Simulation summary

Task: estimate the PBEsol result for trigonal Hf2CN (P-3m1, no. 164).
Answer: E_form -1.3 eV per atom

Q: What does PBEsol give for rhombohedral ordered Mg0.5Zn0.5Se (R-3m, no. 166)?
A: The calculated energy band gap is 0.3 eV.

Experiment gives Zr (P63/mmc) a volume of 23.28 Å³/atom (diffraction).
Q: What does WC give for α-zirconium (P63/mmc, no. 194)?
A: The mean atomic volume is 23 A^3/atom.

Task: estimate the PW91 result for SrB2 (P6/mmm).
Answer: mean density of states in a window of roughly ±0.2 eV centred on E_F 0.491 states/eV per atom and Fermi velocity averaged over the Fermi surface 3.929 10⁵ m/s

Experimentally, CaZn2Sb2 (P-3m1) has a volume of 25.50 Å³/atom (diffraction).
Q: What does r²SCAN+D4 give for CaZn2Sb2 (P-3m1)?
A: The mean atomic volume is 25 A^3/atom.

Task: estimate the PBE+D3 result for cubic trilithium bismuthide.
Answer: orientationally averaged effective hole mass (harmonic average) 0.207 m_0

When unstrained WC (P-6m2) is measured, the band gap is 0 eV (a metal, no gap).
Task: estimate the PBE result for hexagonal WC (P-6m2) (-1.2% uniaxial strain along [0001]).
Answer: calculated energy band gap 0.0 eV

Q: What does r²SCAN+rVV10+SOC give for Hf2TiNbN4 (I-4m2)?
A: The mean density of states in a window of roughly ±0.2 eV centred on E_F is 0.412 states/eV per atom.

Task: estimate the LDA result for InBN2 (P-4m2) (remark: without LO-TO splitting).
Answer: maximum zone-center phonon frequency (no LO-TO splitting) 897 cm^-1

Experimentally, AuCu3 (Pm-3m) has a C11 of 190.7 GPa (fcc, single crystal, ordered) and a C12 of 135 GPa (L1_2, single crystal, 298 K). Experimentally, AuCu3 (fcc, Fm-3m) has a Young's modulus of 114.74 GPa (polycrystal).
Q: What does PBEsol give for L12 AuCu3 (Pm-3m, no. 221)?
A: The mean density of states in a window of roughly ±0.2 eV centred on E_F is 0.293 states/eV per atom, the Fermi velocity averaged over the Fermi surface is 8.555 10⁵ m/s, the polycrystalline shear modulus in the Voigt-Reuss-Hill approximation is 56.27 GPa, the Hill-averaged Young's modulus is 152.1 GPa, the elastic stiffness constant C11 is 215.4 GPa and the elastic stiffness constant C12 is 149.0 GPa.

Task: estimate the HSE03 result for trigonal ordered In0.5Sc0.5N (P3m1, no. 156) (in the InAlN2 lattice).
Answer: calculated min. direct gap 2.789 eV

Task: estimate the PBEsol result for cubic ordered Al0.25In0.75 (Pm-3m, no. 221).
Answer: v_t (polycrystal) 0.951 km/s and elastic Debye temperature θ_D 112.5 K